Simulation summary

## rhombohedral C3TiZr5 (space group R3)
PBEsol+DMFT results
calculated band gap Eg: 0.00 eV

## tetragonal CsF4MgRb (space group I4mm), same cell size and shape as RbMgTlF4
hybrid DFT (HSE06) results
calculated band gap Eg: 8.59 eV

## rock-salt tantalum carbide (space group Fm-3m), (110)-plane biaxial strain: +0.8%
DFT (r2SCAN) results
calculated band gap Eg: 0.00 eV

## orthorhombic La2SnZn (space group Pmm2)
hybrid DFT (HSE06) results
calculated band gap Eg: 0.00 eV

## orthorhombic Al2InMgSr (space group Imm2)
HISS results
calculated band gap Eg: 0.00 eV

## orthorhombic AuGeY2 (space group Amm2)
hybrid DFT (HSE06) results
calculated band gap Eg: 0.00 eV

## KB3S5 (space group P1)
evGW0@r2SCAN results
calculated band gap Eg: 4.66 eV

## K2NaBi (space group P63/mmc)
DFT (LDA) results
calculated band gap Eg: 0.00 eV

## tetragonal PSiTe2Ti2 (space group P-4m2)
r2SCAN-L results
calculated band gap Eg: 0.00 eV

## tetragonal MgO2Sr (space group P4/nmm)
hybrid DFT (HSE06) results
calculated band gap Eg: 4.79 eV

## rhombohedral ClLa2N (space group R-3m), same cell size and shape as La2CCl
hybrid DFT (HSE06) results
calculated band gap Eg: 0.00 eV

## orthorhombic AsGa3P2 (space group Pmn21)
HISS results
calculated band gap Eg: 2.26 eV

## triclinic MoO10Si2W (space group P-1)
SCAN+rVV10 results
calculated band gap Eg: 2.40 eV

## orthorhombic AsNb5P5Ta (space group Imm2)
HISS results
calculated band gap Eg: 0.00 eV

## rhombohedral AlIn4N5 (space group R3m), under uniaxial strain of -3% in the [1-100] direction
rev-vdW-DF2 results
calculated band gap Eg: 0.00 eV

## hexagonal CeCuGe (space group P63/mmc)
GAM results
remark: doubtful: it relaxed to a cell whose proportions differ from the given one's by over 8%
calculated band gap Eg: 0.00 eV

## tetragonal Hf2NbO8Sc (space group I-4)
DFT-PBEsol results
calculated band gap Eg: 3.24 eV

## hexagonal Al3Ir2Mg3Rh (space group P-62m)
HSE12s+SOC results
calculated band gap Eg: 0.00 eV

## trigonal Br6CsHgY (space group P312), pressure: 2 GPa
HISS results
calculated band gap Eg: 3.51 eV

## Sr2SiGeO6 (space group P21), on the lattice of Ba2SiGeO6
DFT (LDA) results
calculated band gap Eg: 3.51 eV

## monoclinic F4ORb2STe (space group Cm)
DFT (r2SCAN) results
calculated band gap Eg: 2.59 eV

## orthorhombic AsBa4BiO8 (space group Cmmm), under uniaxial strain of +0.75% in the [100] direction
hybrid DFT (HSE06) results
calculated band gap Eg: 2.63 eV

## Ca2CuO2Br (space group R-3m)
hybrid DFT (HSE06) results
calculated band gap Eg: 4.30 eV

## rhombohedral CGe6Si (space group R3m), under uniaxial strain of -0.5% in the [0001] direction
DFT (LDA) results
calculated band gap Eg: 0.00 eV

## tetragonal AgAl3NiPt (space group P4mm)
HISS+SOC results
calculated band gap Eg: 0.00 eV

## triclinic AlGaMgS2SeTe (space group P1)
DFT-PBEsol results
calculated band gap Eg: 2.06 eV

## orthorhombic Ag2BaGe6Sr (space group Amm2)
r2SCAN+SOC results
calculated band gap Eg: 0.00 eV

## BaS3 (space group P-421m), +1% biaxial strain in the (001) plane
hybrid DFT (HSE06) results
calculated band gap Eg: 2.50 eV
experiment: BaS3 (P-421m): band gap = 2.51 eV (nanostructure, diffuse reflectance)

## orthorhombic Al3CuPtTi (space group Pmm2)
hybrid DFT (HSE06) results
calculated band gap Eg: 0.00 eV

## InAl3P2As2 (space group R3m), -1% biaxial strain in the (0001) plane
r2SCAN-L results
calculated band gap Eg: 1.48 eV

## tetragonal BeLiO4V (space group I-4), +2.25% equibiaxial strain in (100), other strain components zero
DFT-PBEsol results
calculated band gap Eg: 3.58 eV

## tetragonal Ba2F2Fe2OS2 (space group I4/mmm)
DFT-PBEsol results
calculated band gap Eg: 0.00 eV